First-principles data

DFT (PBEsol) gives Zr3TiN4 [Pm-3m] a formation energy of -1.9 eV per atom.
WC predicts that hexagonal Nb<sub>2</sub>AsP [P-6m2, hexagonal] has a density of states within about 0.2 eV of the Fermi level of 0.249 states/eV per atom and a mean Fermi velocity of 3.003 10⁵ m/s.
DFT (PBEsol) gives RuIr [R-3m] a volume of 14 Å³ per atom.
DFT (PBEsol) predicts that trigonal InAl<sub>2</sub>As<sub>3</sub> [P3m1, trigonal] has a hole mass (harmonic mean over directions) of 0.157 m_e.
DFT (PBE) predicts that rocksalt RbF has a shear modulus (Hill average) of 13.25 GPa, a Young's modulus (Hill average) of 33.77 GPa, an elastic constant C11 of 49.83 GPa, an elastic constant C12 of 12.52 GPa, an elastic constant C44 of 10.50 GPa and a highest zone-centre vibration of the computed cell of 162.5 cm⁻¹. Measurements on it find a shear modulus of 12.74 GPa (rock salt, single crystal, 300 K, Hill average from single-crystal constants, ultrasonic pulse), a Young's modulus of 33.35 GPa (NaCl structure, polycrystal, 298 K, Voigt-Reuss-Hill average of single-crystal constants, from single-crystal elastic constants), a C11 of 55.25 GPa (300 K), a C12 of 12.5 GPa (rock salt, single crystal) and a C44 of 9.1 GPa (rock salt, single crystal).
r2SCAN+D4 predicts that trigonal GaAlP<sub>2</sub> [P3m1, trigonal] has a volume of 20 Å³ per atom.
SevenNet-0 (machine-learned potential) gives B3 AlSb a volume of 30 Å³ per atom. In experiments on it, the volume is 28.86 Å³/atom (diffraction).
DFT (PBEsol) predicts that γ-MoC (at 10 GPa) has a change in volume of -2.529 %.